Simulation summary

compound; space group; system; expt.; theory; remark; formation energy from the elements [eV per atom]
InSbTe3; C2/m; 2D sheet, 1-layer; -; SevenNet-0 (machine-learned potential); doubtful: it includes the strain energy of another functional's geometry; -0.2
β-tin-type InSb; I-4m2; -; InSb (F-43m): formation enthalpy -31 kJ/mol, or -0.16 eV/atom (298 K, thermochemical tables); GGA-PBE; doubtful: it includes the strain energy of another functional's geometry; 0.0
HfSn2SSe5; Cm; sheet, 1 layer; -; rev-vdW-DF2; doubtful: it includes the strain energy of another functional's geometry; -0.5
GeSb2Se2Te2; R3m; -; -; vdW-DF-C09; doubtful: it includes the strain energy of another functional's geometry; -0.2
ZrP2; Pnma; -; -; PET-MAD-S 1.6 (machine-learned potential); -; -1.1
TaNbWSe6; Cm; -; -; r2SCAN+D3(BJ)-ATM; doubtful: it includes the strain energy of another functional's geometry; -0.8
PdPtGeSi; Cm; -; -; LDA; -; -0.6
In5AlAs4P2; Pmm2; -; -; r²SCAN; -; -0.4
GeAs3; Im-3m; -; -; r²SCAN; doubtful: it includes the strain energy of another functional's geometry; 0.2
TaNiAl2; I-4m2; -; -; LDA; doubtful: it includes the strain energy of another functional's geometry; -0.2
ScZnAlO4; R3m; -; -; GGA-PBEsol; -; -2.6
BiSbSe2Te; -; 2D sheet; -; GGA-PBEsol; doubtful: it includes the strain energy of another functional's geometry; -0.2